r2SCAN meta-GGA run on ZnIn3PTe3Se (P1) finished: V/N = 31.0 Å³/atom
HSE06 hybrid DFT run on AgBS2 (C2/m) finished: V/N = 18.2 Å³/atom
r2SCAN meta-GGA run on PbSn3S8 (P422) finished: V/N = 22.9 Å³/atom
r²SCAN-L run on RuGa2 (Fddd), +2% biaxial strain in the (100) plane finished: V/N = 14.6 Å³/atom
GGA-PBEsol run on Pb2SrTe3 (P-3m1) finished: V/N = 34.5 Å³/atom
GGA-PBEsol run on SnHgCu2Se2Te2 (Fmm2), uniaxial strain ∥ [010]: -1% finished: V/N = 26.7 Å³/atom
HSE06 hybrid DFT run on CuAu-ordered silver indium diselenide (P-4m2) finished: V/N = 28.2 Å³/atom [measured: AgInSe2 (I-42d): volume 27.27 Å³/atom (diffraction)]
HSE12s run on SnLa3O (Pm-3m) finished: V/N = 25.8 Å³/atom
r²SCAN+SOC run on Sr2PtAgN (P4/mmm) finished: V/N = 22.6 Å³/atom
GFN1-xTB (tight binding) run on ZnCu2Br4 (P-42m), under an applied pressure of 3 GPa finished: V/N = 24.4 Å³/atom
HSE06 hybrid DFT run on Pd8Pt2NbTa (C2/m) finished: V/N = 15.2 Å³/atom
r2SCAN meta-GGA run on Sc2InGaN4 (Amm2), -3.6% uniaxial strain along [100] finished: V/N = 13.8 Å³/atom
MACE-MPA-0 (machine-learned potential) run on In3Pd3Pt3Sc2Zr (Imm2) finished: V/N = 18.1 Å³/atom
GGA-PBEsol run on Cd4SeTe3 (Pm), -0.5% biaxial strain in the (001) plane finished: V/N = 32.4 Å³/atom
LAK run on RhMo3 (Pm-3n) finished: V/N = 15.9 Å³/atom
GGA-PBEsol run on Ag3CdPt6 (Pm) finished: V/N = 15.6 Å³/atom